First-principles data

Within r2SCAN+rVV10, Mo5SiB2 (I4/mcm) is found to have a ΔE_f of -0.4 eV atom⁻¹.
the ZrN electrode on 2.3-nm-thick HfO2 and 0.7-nm-thick SiO2 with 2 aluminum atom(s) in the capping plane, 3 oxygen-plane and 4 contact-plane sites unoccupied, and 1 oxygen atom(s) in the second plane was studied in PBEsol interface lineup with HSE06 oxide band edges, where its effective work function φ_eff equals 4.78 eV.
GaAs grown in a hydrogen ambient (10^−1 bar, 1000 °C, anion share 0.69) with Zn at a doping level of 10^20.7 cm⁻³ and given a post-growth anneal at 550 °C was studied in HSE (33% exact exchange) with charged-cell correction, where its acceptor ionisation energy equals 0.0236 eV.
Within hybrid DFT (HSE06), PbF2 (Fm-3m) is found to have a calculated minimum direct band gap of 5.86 eV and a calculated band-gap energy (incl. SOC) of 5.34 eV. Experiment gives it a band gap of 5.84 eV (298 K, reflectance) and a band gap of 5.0 eV (cubic).